DFT results

| crystal | space group | system | functional | result | measured |
|---|---|---|---|---|---|
| half-Heusler FeTaSb | - | - | DFT (LDA) | calculated bandgap energy 0.82 eV | band gap = 0.53 eV (room-temperature FTIR reflectance) |
| scandium lutetium oxide ScLuO3 | R32, No. 155 | - | DFT-r2SCAN | calculated bandgap energy 4.84 eV | - |
| indium sulfide InS | - | atomically thin sheet, biaxial in-plane strain ε = +6% | PBEsol+D3 | EA 5.09 eV | - |
| chromium nitride CrN | Fm-3m, No. 225 | at the lattice parameters of NbN | PW91 | density of states N(E) averaged over approximately EF ± 0.2 eV 0.699 states/eV per atom; mean magnitude of the group velocity on the Fermi surface 2.252 10⁵ m/s; spin polarization near the Fermi level 78.24 %; largest single-site spin moment (m_max) 2.658 Bohr magnetons | unstrained CrN (Fm-3m): ordered moment = 2.4 μB (for Cr, in the orthorhombic phase below the Néel point, by neutron diffraction) |
| Ni-Ga-Pb compound Ni5Ga3Pb2 | Cmcm, No. 63 | - | DFT-PBE | length of lattice vector a 4.156 Å; length of lattice vector b 12.53 Å; lattice parameter c 11.78 Å | - |
| fcc Cu | - | - | MACE-MPA-0 (machine-learned potential) | ΔE (vs. I4/mmm phase) -34.74 meV/atom | - |
| tin silicide SnSi7 | Amm2, No. 38 | (001) plane strained biaxially by +2% | GW (G₀W₀@PBEsol) | calculated bandgap energy 0.48 eV | - |
| scandium nickel phosphide Sc2Ni12P7 | P-6, No. 174 | - | DFT-PBE | length of lattice vector a 8.975 Å; lattice parameter c 3.595 Å | a = 9.013, c = 3.59 Å (diffraction) |